When BaAg3KS3 [P-6c2, hexagonal] is calculated with DFT-HSE06, the calculated energy gap is 2.78 eV. When Lu4Ba3O9 [R3, rhombohedral] is calculated with DFT-HSE06, the calculated energy gap is 5.07 eV. Measurements on it find a band gap of 5.64 eV (powder, diffuse reflectance). When TcVPb2O6 [C2/m, monoclinic] is calculated with r²SCAN+U, the calculated energy gap is 0.64 eV. When LuNa3Sb2 [P42/nmc, tetragonal] is calculated with DFT-HSE06, the calculated energy gap is 1.83 eV. We ran PBE0 on K2CN2 [C2/m, monoclinic] and found that its calculated energy gap is 5.23 eV. We ran DFT-HSE06 on Rb2NiP2 [Cmcm] and found that its calculated energy gap is 1.86 eV. When MgRbF3 [R-3, rhombohedral] is calculated with r²SCANh, the calculated energy gap is 8.29 eV. We ran DFT-HSE06 on Pt2HgI6 [P-1, triclinic] and found that its calculated energy gap is 1.95 eV. When CdC2O5 [C2, monoclinic] is calculated with DFT-r2SCAN, the calculated energy gap is 4.26 eV. When V2O5 [F-43m] is calculated with r²SCAN+U, the calculated energy gap is 1.15 eV. Experiment gives V2O5 (orthorhombic layered (Pmmn)) an optical gap of 2.3 eV (single crystal, 300 K, transmission EELS). When beta-HfNI is calculated with DFT-HSE06, the calculated energy gap is 1.76 eV. We ran DFT-HSE06 on Li2BeP4O12 [C2221] and found that its calculated energy gap is 7.30 eV.